{"formula": "La2PdSb2", "sg": "P-6m2", "xc": "r2SCAN+rVV10", "volume per atom [Å³/atom]": 29.6}
{"formula": "MgHgCd", "sg": "I4mm", "xc": "r2SCAN", "volume per atom [Å³/atom]": 21.1}
{"formula": "trigonal Hg3 Mg4 P2", "sg": "No. 164", "xc": "PBEsol", "volume per atom [Å³/atom]": 19.8}
{"formula": "Ruddlesden-Popper Ba2PbO4", "sg": "No. 139", "xc": "r2SCAN", "volume per atom [Å³/atom]": 17.8, "observed": "volume = 17.44 Å³/atom (diffraction)"}
{"formula": "tetragonal Cu2 I4 Se1 Zr1", "sg": "No. 79", "xc": "r2SCAN+rVV10", "volume per atom [Å³/atom]": 29.8}
{"formula": "monoclinic Al4 Ca2 Se7 Te1", "sg": "No. 6", "xc": "r2SCAN", "volume per atom [Å³/atom]": 26.4}
{"formula": "orthorhombic H1 Mo1 Na1 O5 Zn1", "sg": "No. 62", "xc": "r2SCAN+rVV10", "volume per atom [Å³/atom]": 12.1, "observed": "volume = 12.46 Å³/atom (diffraction)"}
{"formula": "orthorhombic As4 Mg1 Zn1", "sg": "No. 22", "xc": "r2SCAN", "volume per atom [Å³/atom]": 22.7}
{"formula": "orthorhombic Al1 Lu1 Si1", "sg": "No. 63", "xc": "r2SCAN", "volume per atom [Å³/atom]": 18.3}
{"formula": "orthorhombic Cu2 F2 O1", "sg": "No. 72", "xc": "r2SCAN", "volume per atom [Å³/atom]": 11.0}
{"formula": "hexagonal Cu1 Na1 S1", "sg": "No. 194", "xc": "r2SCAN+rVV10", "volume per atom [Å³/atom]": 17.3}
{"formula": "Ba2ScVO6", "sg": "Fm-3m", "xc": "r2SCAN+rVV10", "volume per atom [Å³/atom]": 12.9}
{"formula": "chalcopyrite LiInTe2", "sg": "I-42d", "xc": "r2SCAN", "volume per atom [Å³/atom]": 33.4}
{"formula": "trigonal P3 Te4 Zr5", "sg": "No. 164", "xc": "r2SCAN+rVV10", "volume per atom [Å³/atom]": 24.1}
{"formula": "hexagonal C1 Li1 Na1 O3", "sg": "No. 176", "xc": "HSE06+D3", "volume per atom [Å³/atom]": 10.5, "observed": "C1 Li1 Na1 O3 (P1): volume = 10.78 Å³/atom (295 K, diffraction)"}
{"formula": "hexagonal Ag1 Ca1 Mg1", "sg": "No. 189", "xc": "r2SCAN", "volume per atom [Å³/atom]": 24.9}
{"formula": "orthorhombic Co1 Si1 V1", "sg": "No. 62", "xc": "r2SCAN", "volume per atom [Å³/atom]": 11.8, "observed": "volume = 12.23 Å³/atom (293 K, diffraction)"}
{"formula": "tetragonal Bi1 Cs1 Sr1", "sg": "No. 129", "xc": "r2SCAN+rVV10", "volume per atom [Å³/atom]": 49.1}
{"formula": "chalcopyrite ZnSnAs2", "sg": "No. 122", "xc": "HSE06", "volume per atom [Å³/atom]": 25.5, "observed": "volume = 25.04 Å³/atom (diffraction)"}
{"formula": "orthorhombic O3 Ti2", "sg": "No. 60", "xc": "r2SCAN", "volume per atom [Å³/atom]": 10.2, "observed": "O3 Ti2 (R-3c): volume = 10.53 Å³/atom (diffraction)"}
{"formula": "tetragonal Al1 B2 Ir1 Os1", "sg": "No. 129", "xc": "r2SCAN", "volume per atom [Å³/atom]": 11.0}
{"formula": "tetragonal Cu1 Li1 Sb1", "sg": "No. 129", "xc": "r2SCAN", "volume per atom [Å³/atom]": 18.0}
{"formula": "GeSiAs2", "sg": "P63/mmc", "xc": "r2SCAN+rVV10", "volume per atom [Å³/atom]": 23.3}
{"formula": "rhombohedral Ga1 S2 Y1", "sg": "No. 166", "xc": "HSE06", "volume per atom [Å³/atom]": 24.0}